{"compound": "rhombohedral CaSc2MgAu4 intermetallic", "space_group": "R-3m, No. 166", "method": "DFT-r2SCAN", "ω_p [eV]": 4.30, "Fermi-surface rms average of v_F [×10⁵ m/s]": 5.05, "bulk resistivity × electron mean free path [×10⁻¹⁶ Ω m²]": 14.6, "smallest principal plasma frequency [eV]": 4.24, "ħω_p (max) [eV]": 4.40, "resistivity × MFP along the best axis [×10⁻¹⁶ Ω m²]": 14.5}
{"compound": "triclinic Au2GeBi2", "space_group": "P-1, No. 2", "method": "DFT-r2SCAN", "cell volume per atom [Å3/atom]": 24.5}
{"compound": "trigonal Li2PuN2 (lithium plutonium nitride)", "space_group": "P-3m1, No. 164", "method": "DFT-r2SCAN", "Re(ε) at 633 nm": 4.7, "imaginary permittivity ε″ at 633 nm": 4.2}
{"compound": "tetragonal Zr3Ru2Pd intermetallic", "space_group": "P4/mmm, No. 123", "method": "DFT-r2SCAN", "Zr 4d partial density of states at the Fermi level per eV per Zr atom": 0.79, "Ru 4d partial density of states at the Fermi level per eV per Ru atom": 0.43, "Pd 4d partial density of states at the Fermi level per eV per Pd atom": 0.43}
{"compound": "monoclinic neodymium disulfide (NdS2)", "space_group": "P2_1/c, No. 14", "method": "DFT-r2SCAN", "remark": "4f levels left out", "bandgap pressure coefficient α_P [meV/GPa]": -49.7, "calculated bandgap volume deformation potential α_V [eV]": 3.95, "calculated direct-gap volume deformation potential a_V [eV]": 3.47, "inverse volume compressibility [GPa]": 79.6}
{"compound": "rhombohedral Rb2MnU3O12 (rubidium manganese uranium oxide)", "space_group": "R-3m, No. 166", "method": "r2SCAN+U", "conduction-band effective mass parallel to the ab plane [mₑ]": 9.8, "electron effective mass along [001] [mₑ]": 3.0}
{"compound": "triclinic AgCrF6 (silver chromium fluoride)", "space_group": "P-1, No. 2", "method": "r2SCAN with spin–orbit coupling", "m_orb(Ag) for M ∥ [1 0.66 −0.55] [μB]": 0.049, "m_orb(Cr) for M ∥ [1 0.66 −0.55] [μB]": -0.033, "m_orb(Ag) for M ∥ [0.19 0.07 1] [μB]": 0.074, "m_orb(Cr) for M ∥ [0.19 0.07 1] [μB]": -0.021}
{"compound": "orthorhombic Mg2Ir2Sn intermetallic", "space_group": "Immm, No. 71", "method": "DFT-r2SCAN", "ω_p [eV]": 5.02, "Fermi-surface rms average of v_F [×10⁵ m/s]": 6.41, "bulk resistivity × electron mean free path [×10⁻¹⁶ Ω m²]": 13.9, "smallest principal plasma frequency [eV]": 4.10, "ħω_p (max) [eV]": 6.06, "resistivity × MFP along the best axis [×10⁻¹⁶ Ω m²]": 10.3}
{"compound": "orthorhombic Sr3AlP3 (strontium aluminum phosphide)", "space_group": "Pnma, No. 62", "method": "r2SCAN+rVV10", "electron effective mass for density of states calculations [mₑ]": 0.52, "effective density of states in the conduction band at 300 K [per cm³]": 9.4e+18, "spacing of the two lowest CBs [eV]": 0.20, "effective mass of a hole (m*_h) [mₑ]": 0.85, "DOS effective mass m*_DOS (holes) [mₑ]": 1.2, "effective valence band density of states (300 K) [per cm³]": 3.4e+19}
{"compound": "monoclinic NpHBr5", "space_group": "C2/c, No. 15", "method": "r2SCAN+rVV10 shifted to the HSE06 gap", "n(589 nm) for E ⊥ bc": 1.92, "refractive index at 589 nm for light polarized along b": 2.04, "index of refraction for c-polarized light (589 nm)": 2.18}
{"compound": "orthorhombic Ca3ZnGa2 intermetallic", "space_group": "Cmmm, No. 65", "method": "DFT-r2SCAN", "CIELAB lightness": 82, "CIE 1976 a* coordinate": 3, "CIE b*": 4, "CIELAB chroma": 5}
{"compound": "tetragonal La2NiPd4As3 (lanthanum nickel palladium arsenide)", "space_group": "P-4m2, No. 115", "method": "DFT-r2SCAN", "calculated VBM–CBM gap [eV]": 0.00}
{"compound": "orthorhombic BaYFeO4 (barium yttrium iron oxide)", "space_group": "Pnma, No. 62", "method": "r2SCAN+U", "cell volume per atom [Å3/atom]": 13.8, "lab value": "volume 13.70 Å³/atom (295 K, diffraction)"}
{"compound": "La2ZrPt3Si4", "space_group": "P-4m2", "method": "DFT-r2SCAN", "number of 5d electrons per lanthanum atom in filled states": 2.2, "E_F-referenced center of mass of the occupied La 5d partial DOS [eV]": -2.79, "number of 4f electrons per lanthanum atom in filled states": 0.2, "E_F-referenced center of mass of the occupied La 4f partial DOS [eV]": -1.81, "number of 4d electrons per zirconium atom in filled states": 3.1, "E_F-referenced center of mass of the occupied Zr 4d partial DOS [eV]": -2.16}
{"compound": "orthorhombic Sr2CoGaO5 (strontium cobalt gallium oxide)", "space_group": "Cmc2_1, No. 36", "method": "r2SCAN+U", "number of 3d electrons per cobalt atom in filled states": 6.9, "centroid of the occupied Co 3d PDOS (E_VBM = 0) [eV]": -4.27, "number of 4s electrons per gallium atom in filled states": 0.5, "centroid of the occupied Ga 4s PDOS (E_VBM = 0) [eV]": -5.54, "number of 4p electrons per gallium atom in filled states": 0.8, "centroid of the occupied Ga 4p PDOS (E_VBM = 0) [eV]": -3.48}
{"compound": "SrAg6Al2", "space_group": "P4/mmm", "method": "DFT-r2SCAN", "cell volume per atom [Å3/atom]": 20.1}
{"compound": "K2CdFeF6", "space_group": "I4/mmm", "method": "r2SCAN+U", "calculated VBM–CBM gap [eV]": 1.94}
{"compound": "monoclinic Y3Zn7Ga4 intermetallic", "space_group": "C2/m, No. 12", "method": "DFT-r2SCAN", "ω_p [eV]": 3.49, "Fermi-surface rms average of v_F [×10⁵ m/s]": 5.67, "bulk resistivity × electron mean free path [×10⁻¹⁶ Ω m²]": 24.8, "smallest principal plasma frequency [eV]": 2.86, "ħω_p (max) [eV]": 4.14, "resistivity × MFP along the best axis [×10⁻¹⁶ Ω m²]": 17.9}
{"compound": "rhombohedral Sc4Co3Pt intermetallic", "space_group": "R-3m, No. 166", "method": "DFT-r2SCAN", "Fermi-level density of states [per eV per atom]": 0.35}
{"compound": "Hf6CrAs2", "space_group": "P-62m", "method": "DFT-r2SCAN", "distance between the nearest hafnium and chromium atoms [Å]": 2.59, "distance between the nearest hafnium and arsenic atoms [Å]": 2.82}
{"compound": "orthorhombic La3Ni2Zn9 intermetallic", "space_group": "Immm, No. 71", "method": "DFT-r2SCAN", "Re(ε) at 633 nm": -5.4, "imaginary permittivity ε″ at 633 nm": 21}
{"compound": "tetragonal Ra2SrSc2O6 (radium strontium scandium oxide)", "space_group": "I4/mmm, No. 139", "method": "DFT-r2SCAN", "effective mass of electrons [mₑ]": 1.50}
{"compound": "trigonal Y2Rh12P7 (yttrium rhodium phosphide)", "space_group": "P-3, No. 147", "method": "DFT-r2SCAN", "volume-specific absorption cross-section σ_abs/V of a small sphere in H₂O (400–700 nm) [μm²/μm³]": 13, "volume-specific absorption cross-section σ_abs/V of a small sphere in H₂O (700–1350 nm) [μm²/μm³]": 5.2}
{"compound": "triclinic Li3Cu2W4O16 (lithium copper tungsten oxide)", "space_group": "P1, No. 1", "method": "DFT-r2SCAN", "number of 3d electrons per copper atom in filled states": 9.1, "centroid of the occupied Cu 3d PDOS (E_VBM = 0) [eV]": -2.58, "number of 5d electrons per tungsten atom in filled states": 3.1, "centroid of the occupied W 5d PDOS (E_VBM = 0) [eV]": -4.74, "number of 2p electrons per oxygen atom in filled states": 4.9, "centroid of the occupied O 2p PDOS (E_VBM = 0) [eV]": -3.10}
{"compound": "rhombohedral Mg4Rh2PdAg intermetallic", "space_group": "R-3m, No. 166", "method": "DFT-r2SCAN", "G [GPa]": 51.5, "E-modulus [GPa]": 133, "Poisson's ratio ν": 0.29, "density [g/cc]": 6.92, "inverse volume compressibility [GPa]": 108, "universal anisotropy index A^U": 0.71}
{"compound": "monoclinic Hg3Se2Br2", "space_group": "C2/m, No. 12", "method": "DFT-HSE06", "calculated smallest valence-to-conduction band separation at the same k-point [eV]": 2.44, "calculated band-gap energy (incl. SOC) [eV]": 2.27, "calculated smallest same-k valence-to-conduction gap with SOC [eV]": 2.39, "lab value": "band gap 2.22 eV (direct)"}
{"compound": "rhombohedral Sr6YFe(BO3)6", "space_group": "R-3, No. 148", "method": "r2SCAN+U", "principal component of the electric field gradient at the strontium site [×10²¹ V/m²]": -5.10, "EFG asymmetry (Sr)": 0.69, "absolute value of eQV_zz/h at the strontium nucleus [MHz]": 37.6, "highest pure quadrupole resonance frequency of strontium [MHz]": 6.02, "principal component of the electric field gradient at the yttrium site [×10²¹ V/m²]": -3.66, "EFG asymmetry (Y)": 0.00}
{"compound": "rhombohedral CaSn(H2PO2)6", "space_group": "R-3, No. 148", "method": "r2SCAN+rVV10", "K/G": 1.65, "speed of longitudinal sound waves [km/s]": 3.58, "speed of sound (transverse waves) [km/s]": 2.07, "Debye sound velocity v_D [km/s]": 2.30, "θ_D [K]": 300, "lower limit of lattice thermal conductivity [W/m-K]": 0.82}
{"compound": "monoclinic ordered TiTe0.5Se1.5", "space_group": "Pm, No. 6", "method": "r2SCAN+rVV10", "imaginary dielectric function ε_2 (interband only) at 3 eV": 7.7, "imaginary dielectric function ε_2 (interband only) at 5 eV": 6.3}
{"compound": "tetragonal Rh5Cu2GaB2 (rhodium copper gallium boride)", "space_group": "P4/mbm, No. 127", "method": "DFT-r2SCAN", "number of 4p electrons per gallium atom in filled states": 2.2, "E_F-referenced center of mass of the occupied Ga 4p partial DOS [eV]": -3.93, "number of 2p electrons per boron atom in filled states": 2.3, "E_F-referenced center of mass of the occupied B 2p partial DOS [eV]": -4.73}
{"compound": "monoclinic NaCoMnCl6 (sodium cobalt manganese chloride)", "space_group": "C2/c, No. 15", "method": "r2SCAN+U", "cell volume per atom [Å3/atom]": 23.2}
{"compound": "orthorhombic ScZrGa4 intermetallic", "space_group": "Imm2, No. 44", "method": "DFT-r2SCAN", "K_0 [GPa]": 105}